Formula; Space group; System; Method; Result; expt.
ordered PtS1.5Se0.5; C2/m; 2D sheet, 2-layer; HSEsol; calculated smallest direct gap 2.067 eV; -
alpha-YSF (100); P4/nmm; film 9.3 angstroms in thickness; HSE06; calculated smallest direct gap 2.980 eV; -
CaLaAsSe (11-20); R3m; film 12.8 angstroms in thickness; HISS; calculated smallest direct gap 1.629 eV; -
Mg2Zn2Se3Te (010); Cm; film 6.3 angstroms in thickness; MS1; calculated smallest direct gap 2.735 eV; -
K2ZrF6; C2/c; (010) surface, 11.4 Å film; HSE06; calculated smallest direct gap 7.944 eV; -
NaAlI4 (100); I-4; film 10.7 angstroms in thickness; HISS+SOC; calculated smallest direct gap 5.143 eV; -
SrMgSi; Pnma; -; HSE06; calculated smallest direct gap 0.431 eV; -
CuBSe2; Pna21; -; r2SCAN; calculated smallest direct gap 2.137 eV; -
SnInS2Br; P21/m; sheet, 2 layers; rev-vdW-DF2; calculated smallest direct gap 1.569 eV; -
Ag2SnSSe2; Cmc21; (010) surface, 3.6 Å film; r2SCAN; calculated smallest direct gap 1.219 eV; -
IrPS3Se; C2/m; -; HSE06+D3; calculated smallest direct gap 2.610 eV; -
AcOH (10-10); R-3m; film 3.6 angstroms in thickness; LDA; calculated smallest direct gap 2.542 eV; -
Ba4SbBr5 (110); C2/m; film 14.2 angstroms in thickness; LDA; calculated smallest direct gap 1.268 eV; -
BaHfP2 (11-20); R-3m; film 7.8 angstroms in thickness; HSE12; calculated smallest direct gap 1.058 eV; -
In3AlN3P; Cm; (010) surface, 7.1 Å film; LAK; calculated smallest direct gap 1.006 eV; -
CsKNa2Te2 (10-10); P-3m1; film 9.3 angstroms in thickness; PBEsol; calculated smallest direct gap 1.304 eV; -
CuInS2 (11-20); R3m; film 3.9 angstroms in thickness; HSE06; calculated smallest direct gap 2.499 eV; bulk CuInS2 (I-42d): band gap 1.5 eV (optical absorption and thermoreflectance)
In3Ga2PAs4; Cm; (010) surface, 6.2 Å film; LDA; calculated smallest direct gap 0.836 eV; -
CaSn2S5; Pmmn; 2D sheet, 1L; optB88-vdW; calculated smallest direct gap 1.355 eV; -
SrGe2I6; C2/m; -; HSE06; calculated smallest direct gap 3.090 eV; -
KNaCd2Sb2; P-3m1; (11-20) surface, 9.6 Å film; HSE06; calculated smallest direct gap 1.145 eV; -
α-quartz SiO2; P3221; -; HSE06@PBE; calculated smallest direct gap 8.091 eV; SiO2 (P42/mnm): optical gap 8.75 eV (single crystal, 290 K, optical absorption threshold)
Ba3Si2As4 (001); C2/c; film 9.7 angstroms in thickness; HISS+SOC; calculated smallest direct gap 1.656 eV; -
LuBiO2 (11-20); R-3m; film 3.4 angstroms in thickness; HSE06; calculated smallest direct gap 0.438 eV; -
Rb3LaCl6 (010); C2/m; film 12.0 angstroms in thickness; HSE06; calculated smallest direct gap 5.886 eV; -
SrBiO2Br; P21/m; -; HSE06; calculated smallest direct gap 4.993 eV; -
Sr2HfPbO6; P21/c; -; HISS; calculated smallest direct gap 5.147 eV; -
Cu2MoSe4; I-42m; 2D sheet, 1L; r2SCAN+rVV10; calculated smallest direct gap 1.485 eV; -
YNbIr2Sb2; Pmn21; -; sX-LDA; "calculated smallest direct gap 1.238 eV; hole mass (harmonic mean over directions) 0.473 m_e"; -
Cd2HgZn2Se5 (11-20); R3m; film 8.3 angstroms in thickness; HISS; calculated smallest direct gap 2.454 eV; -
MgS2 (001); Pa-3; film 15.2 angstroms in thickness; LAK; calculated smallest direct gap 3.229 eV; -
Hf2N2Se (100); Immm; film 12.4 angstroms in thickness; HSE06; calculated smallest direct gap 1.395 eV; -